Calculated properties

When Sr2TbCu2GaO7 (space group Ima2) is calculated with r²SCAN shifted to the HSE06 gap (remark: 4f levels left out), the onset of direct absorption at 1 per μm is 3.46 eV, the computed onset above band gap is 0.69 eV, the onset of direct absorption at 10 per μm is 3.54 eV, the direct absorption at 589 nm is 0.00 per μm and the efficiency of an ideal solar cell 0.5 μm thick by direct absorption is 1.1 %.
We ran DFT-r2SCAN on Sc3Ag3Ge2Si (space group P-62m) and found that its bulk modulus is 105 GPa.
We ran DFT-r2SCAN on Ba2Pt4Sn3Ge (space group P-4m2) and found that its interband ε2 (0.5 eV) is 51, its interband ε2 (0.75 eV) is 53, its interband ε2 (1 eV) is 40, its interband ε2 (1.25 eV) is 24, its interband ε2 (1.5 eV) is 21 and its interband ε2 (2 eV) is 13.
When Mg5Pt (space group P-62m) is calculated with DFT-r2SCAN, the reflectance (450 nm) is 71 %, the reflectance (550 nm) is 73 %, the reflectance (633 nm) is 67 % and the reflectance (650 nm) is 67 %.
When Sr3In7Ga2 (space group Cmmm) is calculated with DFT-r2SCAN, the interband ε2 (3 eV) is 13 and the interband ε2 (5 eV) is 3.8.
When SrCa2SbO6 (space group R-3) is calculated with DFT-HSE06, the computed least direct gap is 0.58 eV.
When Mg2Nb2Ir3 (space group R-3m) is calculated with DFT-r2SCAN, the states at the Fermi level per eV per atom of its element (Nb 4d) is 0.42 and the states at the Fermi level per eV per atom of its element (Ir 5d) is 0.23.
When ZrNiAl3 (space group Pnma) is calculated with DFT-r2SCAN, the elastic constant (C44) is 110 GPa, the elastic constant (C55) is 61.0 GPa and the elastic constant (C66) is 87.2 GPa.
We ran DFT-r2SCAN on Na6O(PO4)Cl (space group F-43m) and found that its mean Bader basin volume (Na) is 9.6 Å³, its mean Bader basin volume (P) is 2.9 Å³, its mean Bader basin volume (O) is 19.8 Å³ and its mean Bader basin volume (Cl) is 42.6 Å³.
When WRu5Ga4 (space group P4/mmm) is calculated with DFT-r2SCAN, the mean Bader charge (W) is 0.83 e, the mean Bader charge (Ru) is -0.61 e and the mean Bader charge (Ga) is 0.55 e.
We ran r²SCAN+U on LiFeWO4Cl (space group P21/m) and found that its Neel temperature is 32 K, its mean field temperature is 80 K, its Curie Weiss temperature is -82 K, its magnon bandwidth is 11 meV, its fastest magnon speed is 7.5 km/s and its slowest magnon speed is 0.30 km/s.
When CrPS4 (space group P-1) is calculated with r²SCAN+rVV10, the volume is 22 Å³/atom. Experiment gives CrPS4 (C2) a volume of 20.16 Å³/atom (diffraction).
We ran DFT-HSE06 on K2GeBr2Cl2 (space group I4/mmm) and found that its computed least direct gap is 1.93 eV and its computed band gap with spin-orbit coupling is 1.87 eV.
When K5AuO2I2 (space group Pbam) is calculated with r²SCAN+rVV10, the gap slope with pressure is 145 meV/GPa, the computed gap slope with log volume is -3.92 eV, the computed least direct gap slope with log volume is -4.21 eV and the hydrostatic bulk modulus is 27.0 GPa.
We ran DFT-r2SCAN on Ti2Pd2Sn (space group Cmcm) and found that its computed band gap with spin-orbit coupling is 0.00 eV.
We ran DFT-r2SCAN on CuNiRhS4 (space group Imma) and found that its volume is 16 Å³/atom.
We ran DFT-r2SCAN on Nb2Te2Se (space group C2/m) and found that its bulk modulus is 51 GPa.
When Na2LiCe3S6 (space group C2/m) is calculated with r²SCAN shifted to the HSE06 gap, the refractive index at 589 nm (perpendicular to the ab plane) is 2.08, the refractive index at 589 nm (along a) is 2.23 and the refractive index at 589 nm (along b) is 2.23.
We ran r²SCAN+rVV10 on Cs2SnS3 (space group C2/m) and found that its elastic constant (C44) is 1.8 GPa, its elastic constant (C55) is 9.8 GPa, its elastic constant (C66) is 2.2 GPa, its elastic constant (C15) is 5.2 GPa, its elastic constant (C25) is 0.0 GPa and its elastic constant (C35) is -1.8 GPa.
We ran DFT-r2SCAN on NiRh4Pt3 (space group I4/mmm) and found that its colour CIELAB (L*) is 90, its colour CIELAB (a*) is 0.00, its colour CIELAB (b*) is 3 and its colour CIELAB (C*) is 3.
We ran DFT-r2SCAN on MnSn2 (space group I4/mcm) and found that its reflectance (450 nm) is 61 %, its reflectance (550 nm) is 67 %, its reflectance (633 nm) is 70 % and its reflectance (650 nm) is 70 %.
We ran DFT-r2SCAN on Y2CuAgSn2 (space group Pm) and found that its mean Bader basin volume (Y) is 16.6 Å³, its mean Bader basin volume (Cu) is 19.7 Å³, its mean Bader basin volume (Ag) is 24.7 Å³ and its mean Bader basin volume (Sn) is 32.5 Å³.
We ran DFT-r2SCAN on Y4MnOSe6 (space group P63mc) and found that its electrons per atom (filled shells, Y 4d) is 1.4, its band centre from the valence band top (filled shells, Y 4d) is -2.81 eV, its electrons per atom (filled shells, Mn 3d) is 5.3, its band centre from the valence band top (filled shells, Mn 3d) is -2.91 eV, its electrons per atom (filled shells, O 2p) is 4.9 and its band centre from the valence band top (filled shells, O 2p) is -4.42 eV.
When SrCa2Ir (space group Pnma) is calculated with DFT-r2SCAN, the states at the Fermi level is 0.55 per eV per atom.
We ran DFT-r2SCAN on V4CrRu5 (space group P4/mmm) and found that its states at the Fermi level is 0.82 per eV per atom.
When Zr3FeZn2 (space group Cmmm) is calculated with DFT-r2SCAN, the mean Bader basin volume (Zr) is 16.0 Å³, the mean Bader basin volume (Fe) is 19.6 Å³ and the mean Bader basin volume (Zn) is 19.8 Å³.
When NaBaYBr6 (space group P-31c) is calculated with r²SCAN+rVV10, the nearest neighbours (Y–Br) is 2.80 Å, the nearest neighbours (Na–Br) is 2.91 Å and the nearest neighbours (Ba–Br) is 3.21 Å.
When BiFe2Si2O9 (space group P1) is calculated with r²SCAN+U+rVV10, the computed least direct gap is 1.20 eV and the computed band gap with spin-orbit coupling is 1.00 eV.
When Rb2TlCdBr6 (space group P21/c) is calculated with r²SCAN+rVV10, the states at the Fermi level is 0.26 per eV per atom.
We ran DFT-r2SCAN on Sr2MgPt2In3 (space group Cm) and found that its plasma frequency is 3.73 eV, its rms Fermi velocity is 5.70 ×10⁵ m/s, its resistivity times mean free path is 21.2 ×10⁻¹⁶ Ω m², its lowest plasma frequency is 3.06 eV, its highest plasma frequency is 4.37 eV and its resistivity times mean free path along best axis is 15.6 ×10⁻¹⁶ Ω m².
When C10H16N6NiO6 (space group P21/c) is calculated with r²SCAN+rVV10, the mean electron mass is 6.90 m_e.
We ran DFT-r2SCAN on Ta2NbZn (space group P4/mmm) and found that its permittivity at 633 nm (ε1) is -2.5 and its permittivity at 633 nm (ε2) is 27.